Pd2AuIn4 in #12, +4.5% shear strain between [010] and [001] / MACE-MPA-0 (machine-learned potential) (remark: without LO-TO splitting) / highest optical phonon frequency at Γ: 147 cm^-1
Pb2HgS3 in #12 / r²SCAN / E_f: -0.50 eV atom⁻¹
CsRbSbF5 in #38 / HSE06+BSE / binding energy E_b of the lowest-energy direct exciton: 1.576 eV / lowest dipole-allowed exciton energy: 4.602 eV / refractive index n at 589 nm with electron-hole interaction: 1.662
MgSe2 in #140 / SOGGA11 / near-Fermi-level density of states (DOS, window half-width ≈ 0.2 eV): 0.205 states/eV per atom
B20 RuGe in #198, -2% uniaxial strain along [001] / PBEsol (remark: without LO-TO splitting) / highest optical phonon frequency at Γ: 302 cm^-1
YZrFeAl3 in #160 / HSE06 / near-Fermi-level density of states (DOS, window half-width ≈ 0.2 eV): 0.521 states/eV per atom / spin polarisation in the vicinity of the Fermi level: -9.60 % / largest on-site spin moment: 3.267 μ_B
Mg3ZnO4 in P4/mmm / r²SCAN+D4 / calculated band-gap energy: 3.36 eV
Fe8CoNi3 in C2/m / HSE06 / calculated band-gap energy: 0.00 eV
SrAlGaTe4 in #23 / evGW0@r²SCAN / calculated band-gap energy: 2.02 eV
MgSnO3 in R3c / r²SCAN / E_f: -2.36 eV atom⁻¹
Zn2Hg2Se2STe in Pm / Stillinger-Weber (force field) / compression modulus: 65 GPa
W2CuGa in #47 / HSE06 / E_f: 0.33 eV atom⁻¹
AgInSiSe4 in #82 / PET-OMat-S (machine-learned potential) / lowest optical-branch frequency at the BZ center (negative for an imaginary mode): 46.43 cm^-1 / isotropic average of the lattice thermal conductivity tensor at 300 K: 1.766 W/m·K / κ_L (⊥ c, 300 K): 1.745 W/m·K / c-axis lattice thermal conductivity at 300 K: 1.807 W/m·K / average κ_L at 300 K (isotopically pure): 1.780 W/m·K
2H-WS2 / evGW@r²SCAN / calculated band-gap energy: 1.58 eV [experiment: band gap 1.4 eV (indirect, bulk)]
PdAu2Zn2 in R-3m / LDA / near-Fermi-level density of states (DOS, window half-width ≈ 0.2 eV): 0.222 states/eV per atom
KRbLaYTe4 in #10, -0.8% biaxial strain in the (001) plane / PBEsol / lowest optical-branch frequency at the BZ center (negative for an imaginary mode): 44.71 cm^-1
Sr3As2 in #164 / PBEsol / calculated band-gap energy: 0.54 eV
Ca2OsO6 in #147 / r²SCAN (remark: doubtful) / directionally averaged hole effective mass (harmonic mean): 2.360 m_0
Sr2OIBr in #46 / PBEsol / static dielectric constant κ: 11.0
In3GaAl2Sb6 in #156 / PBEsol / C44: 18.95 GPa / Poisson's ratio (Voigt–Reuss–Hill average): 0.287 / empirically predicted hardness H_V: 3.484 GPa / longitudinal wave velocity of the polycrystalline aggregate: 3.847 km/s / isotropic aggregate V_S: 2.101 km/s / Θ_D (elastic): 220.3 K
GeTiO3 in #148 / PBEsol / atomic volume: 14.1 A^3/atom
SbB3N4 in #115 / r²SCAN / near-Fermi-level density of states (DOS, window half-width ≈ 0.2 eV): 0.158 states/eV per atom
gamma''-NbNi3 in I4/mmm, +2% uniaxial strain along [001] / HSE06 / atomic volume: 12.0 A^3/atom [experiment: unstrained NbNi3 (I4/mmm): volume 12.14 Å³/atom (diffraction)]
Nb3Bi in #223 / MS1 / atomic volume: 19.0 A^3/atom